Calculated properties

Ga3AlSb4 in R3m by r2SCAN+D3(BJ) -> volume 29 Å³/atom
Co-Ir compound CoIr2 in P-3m1, +3% isotropic strain within the (0001) plane by PBE -> volume 14 Å³/atom
beta-tin Ge in I41/amd by PBE -> volume 19 Å³/atom; vs experimental value: Ge (Fd-3m): volume = 22.63 Å³/atom (diffraction)
lithium calcium gallium arsenide (LiCa4GaAs4) in Cm by PBE -> volume 25 Å³/atom
CoNiGeSi in Pmc21, +3% [100] uniaxial strain by PBEsol -> volume 12 Å³/atom
Ti-Ag-Cu compound Ti4AgCu3 in Amm2, +1% isotropic strain within the (001) plane by PET-MAD-S 1.6 (machine-learned potential) -> volume 15 Å³/atom
Ge11Si in P3m1 by GFN1-xTB (tight binding) -> volume 24 Å³/atom
tantalum niobium nitride (TaNbN) in P4/nmm, +1.6% [110] uniaxial strain by PBEsol -> volume 13 Å³/atom